With AM05, we obtain for TiVCN (P4/mmm) (+3% uniaxial strain along [001]) a density of states within about 0.2 eV of the Fermi level of 0.541 states/eV per atom and a mean Fermi velocity of 4.808 10⁵ m/s. Calculations on gold strontium hydride (AuSrH3) (Pm-3m) with DFT (PBEsol) yield an energy of formation of -0.37 eV per atom. With PBE+D3(BJ), we obtain for Al3B5Sb8 (P3m1) a volume of 19.9 Å³ per atom. Calculations on zinc-blende indium phosphide (F-43m) (-0.5% biaxial strain in the (001) plane) with DFT (PBE) (remark: without LO-TO splitting) yield a top optical phonon of 286 cm⁻¹. In experiments on InP (F-43m), the highest zone-centre phonon is 304 cm⁻¹ (at room temperature, by Raman scattering, on a single crystal).